First-principles data

According to PET-OMat-S (machine-learned potential), CsKNa$_{2}$Se$_{2}$ (P4mm, no. 99) has a bulk elastic modulus of 18 GPa.
According to PBEsol, CaAg$_{2}$Se$_{2}$ (P-3m1, no. 164) has a volume per atom of 22.2 Å³ per atom.
At the r2SCAN level, Mg$_{6}$LaTi (P4/mmm, no. 123) (remark: not the ground state) shows a heat of formation of 0.04 eV atom⁻¹.
According to HSE06+BSE, YScO4 (Cm) (at 6 GPa) has a lowest direct exciton binding energy of 1.032 eV, an optical gap (lowest bright exciton) of 4.562 eV and a refractive index at 589 nm including excitonic effects of 2.121.
At the SevenNet-0 (machine-learned potential) level, TaTi$_{4}$CN$_{4}$ (P3m1, no. 156) shows a heat of formation of -1.24 eV atom⁻¹.
According to PBEsol+DMFT, Ta2Hf2Ru (I4/mmm) has a maximum PM-phase persistent d-shell moment of 0.083 Bohr magnetons, an instantaneous d-shell moment (maximum over sites) of 1.499 Bohr magnetons and a mass enhancement m*/m of 1.020.
At the rev-vdW-DF2 level, Hg$_{3}$ZnSeTe$_{3}$ (Pmm2, no. 25) (ε$_{biax}$ = +1.6% in the (001) plane) shows a strain energy of 1.918 meV atom⁻¹ and a mean in-plane stress σ$_{∥}$ (positive = tensile) of 0.512 GPa.
At the r2SCAN50 level, As$_{2}$Se$_{5}$ (Fdd2, no. 43) shows a calculated band gap of 5.13 eV.
At the WC level, Rb$_{2}$Li$_{2}$TeSe (Imma, no. 74) (remark: doubtful: it includes the strain energy of another functional's geometry) shows an excess enthalpy over a mechanical mixture of P4/nmm RbLiTe and P4/nmm RbLiSe of 10.64 meV atom⁻¹.
At the HSE06 level, Ag3NiAl4 (P4/mmm) shows a calculated band gap of 0.00 eV.
According to HSE06, Hf$_{3}$TaAl$_{2}$C$_{2}$ (P3m1, no. 156) has a volume per atom of 15.9 Å³ per atom.
According to PET-OMat-S (machine-learned potential), HfFeNiSi$_{2}$ (I-4m2, no. 119) (-0.8% [001] uniaxial strain) has a lowest ω$_{opt}$(Γ) (< 0 if imaginary) of 123.9 1/cm.
According to r2SCAN, HfNbSn (I4/mmm, no. 139) has a lattice constant a of 4.052 angstrom, a unit-cell parameter c of 15.26 angstrom, a volumetric mass density of 10.34 g/cm^3 and a mean nearest-neighbour distance of 2.890 angstrom.
At the LDA level, CsCu$_{3}$Se$_{2}$ (P-3m1, no. 164) shows an effective mass of electrons of 0.47 m₀.
At the r2SCAN+SOC level, ScPt$_{6}$Zn (P4/mmm, no. 123) shows a heat of formation of -0.73 eV atom⁻¹.
At the PBEsol level, Hf$_{2}$MoPd (P4/mmm, no. 123) shows an elastic modulus C$_{13}$ of 116.9 GPa, an elastic modulus C$_{33}$ of 258.1 GPa, an elastic modulus C$_{44}$ of 61.70 GPa, a VRH Poisson's ratio of 0.330, a polycrystalline longitudinal elastic wave velocity v$_{l}$ of 4.413 km s⁻¹ and a shear sound speed (polycrystalline) of 2.221 km s⁻¹.
At the r2SCAN+D3(BJ)+SOC level, TiNb2C2 (R-3m) shows a N(E) within ~0.2 eV of E$_{F}$ of 0.253 states/eV per atom.
According to r2SCAN, HgGa4Sb4Te (R3m) (+2% uniaxial strain along [11-20], other dimensions held) has a mean nearest-neighbour distance of 2.673 angstrom, a smallest first-neighbour distance of gallium of 2.642 angstrom and a first-shell Ga bond distance (max.) of 2.700 angstrom.
According to PBEsol0, In$_{2}$AlAs$_{2}$Sb (Cm, no. 8) has a calculated band gap of 1.30 eV.
According to r2SCAN, Ag₂BeSiS₄ (I4̄) has a lattice constant a of 5.628 angstrom, a unit-cell parameter c of 9.650 angstrom, a volumetric mass density of 4.140 g/cm^3, a mean nearest-neighbour distance of 2.232 angstrom and an average distance between Ag and its 4 nearest neighbours of 2.562 angstrom.
Measurements on YTaO4 (C2/c) at ambient pressure find a highest zone-centre phonon of 825 cm⁻¹ (powder, Raman at room temperature). According to PBEsol, M-YTaO4 (C2/c) (at 3 GPa) (remark: without LO-TO splitting) has a highest-frequency Γ mode without LO–TO splitting of 813 1/cm.
At the r2SCAN level, CdMg$_{2}$Cu$_{2}$ (I4/mmm, no. 139) shows a volume per atom of 18.2 Å³ per atom.
According to r2SCAN, AuAg5 (P-62m) has a bulk resistivity at room temperature of 2.7 μΩ-cm.
According to r2SCAN, ZrPtCuSn (F-43m) has a volume per atom of 17.4 Å³ per atom.
According to optB88-vdW+U+SOC, Eu$_{4}$PtPd (C2/m, no. 12) has a N(E) within ~0.2 eV of E$_{F}$ of 0.380 states/eV per atom, a maximum local spin moment of 6.717 Bohr magnetons and a maximum absolute site-resolved orbital moment m$_{orb}$ of 0.031 Bohr magnetons.
At the PBEsol level, TiPt$_{2}$O$_{6}$ (P-31m, no. 162) shows a bulk elastic modulus of 230 GPa.
At the RPA@PBEsol level, Rh$_{3}$Ir (Pm-3m, no. 221) (remark: doubtful: it includes the strain energy of another functional's geometry) shows a heat of formation of 0.00 eV atom⁻¹.
At the r2SCAN level, Mg$_{3}$Zn$_{5}$S$_{5}$Te$_{3}$ (P3m1, no. 156) shows a volume per atom of 24.2 Å³ per atom.
According to r2SCAN, CrGeF$_{6}$ (R-3, no. 148) has an effective mass of electrons of 2.10 m₀.
According to MACE-MPA-0 (machine-learned potential), Ca$_{4}$AlGa$_{3}$O$_{10}$ (Fmm2, no. 42) has a heat of formation of -2.67 eV atom⁻¹.
At the r2SCAN+SOC level, Y$_{3}$PdAg$_{2}$ (P4/mmm, no. 123) (at a pressure of 1 GPa) shows a volume per atom of 22.7 Å³ per atom.
According to PBEsol, ScZrNi$_{2}$ (Fm-3m, no. 225) has a N(E) within ~0.2 eV of E$_{F}$ of 0.875 states/eV per atom, a mean Fermi velocity ⟨v$_{F}$⟩ of 3.827 10⁵ m/s, a Hill-averaged shear modulus G$_{H}$ of 44.33 GPa, a modulus of elasticity (Hill average) of 120.0 GPa, an elastic modulus C$_{11}$ of 190.5 GPa and an elastic modulus C$_{12}$ of 108.7 GPa.